DFT results

triclinic NiFe2SiO6 in P-1, No. 2 | HSE06 | net moment 0.20 μB/atom
Zr8TaN9 in I4/mmm, (001) surface | r²SCAN | work function 2.27 eV
monoclinic Sb2S3 (antimony trisulfide) in P21/m, No. 11, without spin polarization | r²SCAN+rVV10 | volume 25.0 Å³/atom; vs experimental value: Sb2S3 (Pnma): volume 24.25 Å³/atom (diffraction)
monoclinic GeTcO4 in P21/c, No. 14 | r²SCAN | volume 10.1 Å³/atom
triclinic Ir2O3F in P-1, No. 2 | r²SCAN | volume 11.0 Å³/atom
HgReCl6 in P-31c, (2-1-14) surface | r²SCAN+rVV10 | surface energy 0.23 J/m2
tetragonal CuCo3O4 in P42/mmc, No. 131 | r²SCAN+U | density 5.46 g/cm³ | energy above competing phases 37 meV/atom
monoclinic Bi2MnHfS6 in C2/m, No. 12 | r²SCAN+rVV10 | largest atomic moment 4.24 μB | magnetisation 0.00 T | lead of parallel spins over the best other order -16 meV per magnetic atom
AgI in Fm-3m, (211) surface | r²SCAN (remark: perhaps lowered by a distortion) | surface energy 0.16 J/m2
SrZnTe2 in Pmn21 | r²SCAN | net moment 0.00 μB/atom
orthorhombic BiGaO3 in Pca21, No. 29 | r²SCAN+U+rVV10 | energy of formation -1.75 eV/atom
orthorhombic Rh2Sn6Ge in Pmmn, No. 59 | r²SCAN | net moment 0.00 μB/atom
orthorhombic MoAgAsS in Pmn21, No. 31 | r²SCAN+rVV10 | bulk modulus 103 GPa
trigonal Mo3Ge2 in P321, No. 150 | r²SCAN | energy of formation 0.02 eV/atom
tetragonal HgIn2SnAs4 in I-42m, No. 121 | r²SCAN+rVV10 | bulk modulus 59 GPa
orthorhombic NaSr2AsI2 in Pmmn, No. 59 | r²SCAN | net moment 0.00 μB/atom
Co2IrBi in C2/m | r²SCAN+rVV10 | energy of formation 0.06 eV/atom
tetragonal ScOsO4 in I41md, No. 109 | r²SCAN | largest altermagnetic splitting 0.63 eV | mean altermagnetic splitting 0.150 eV
monoclinic CuSeS3 in C2, No. 5 | r²SCAN+rVV10 | density 3.42 g/cm³ | energy above competing phases 157 meV/atom | cohesive energy 3.18 eV/atom
Mo4CrFe3Pt8 in P4/mmm | r²SCAN | largest atomic moment 3.33 μB | magnetisation 0.35 T | size of the spin polarisation at Fermi level 40 % | lead of parallel spins over the best other order -127 meV per magnetic atom
cubic Ti3Co20B6 in Fm-3m, No. 225 | r²SCAN | shear modulus 121 GPa | Young's modulus 310 GPa
monoclinic Au2Al3Si5 in P21/m, No. 11 | r²SCAN | energy of formation -0.16 eV/atom
Bi3SbTe4Se2 in R-3m | r²SCAN+rVV10 | shear modulus 19 GPa | Young's modulus 47 GPa
monoclinic CrSi4O11 in P21, No. 4 | r²SCAN+U+rVV10 | energy of formation -2.63 eV/atom